K6Ni5Mn6O21(O2) (P1) by r2SCAN+U => enthalpy of formation -1.6 eV atom⁻¹
CsPbO(CO3) (Cm) by r2SCAN+rVV10 => enthalpy of formation -1.5 eV atom⁻¹
NaCa2GdTe4 (I4/mmm) by r2SCAN+rVV10 => enthalpy of formation -1.7 eV atom⁻¹
PbI2 (P63mc) by PBE => enthalpy of formation -0.7 eV atom⁻¹ [lab value: PbI2 (P-3m1): formation enthalpy = -175.5 kJ/mol (standard enthalpy quoted from a thermochemical table)]
Ca2Fe3NiAs4 (Ibam) by r2SCAN => enthalpy of formation -0.6 eV atom⁻¹
rhombohedral WS2 by r2SCAN+D4 => enthalpy of formation -0.9 eV atom⁻¹ [lab value: WS2 (P63/mmc): formation enthalpy = -259.41 kJ/mol (298 K)]
KSrCoH6 (P63mc) by PBE => enthalpy of formation -0.4 eV atom⁻¹
Heusler Ru2NbGa by PBEsol => enthalpy of formation -0.5 eV atom⁻¹
TiNb2Ge2 (P4/mbm), no spin by r2SCAN => enthalpy of formation -0.6 eV atom⁻¹
NiMnF4 (Pmc21) by r2SCAN+U => enthalpy of formation -2.6 eV atom⁻¹
NaAgMoO4 (C2/m) by r2SCAN => enthalpy of formation -1.8 eV atom⁻¹
NaPd2H2 (R-3m) by r2SCAN => enthalpy of formation -0.2 eV atom⁻¹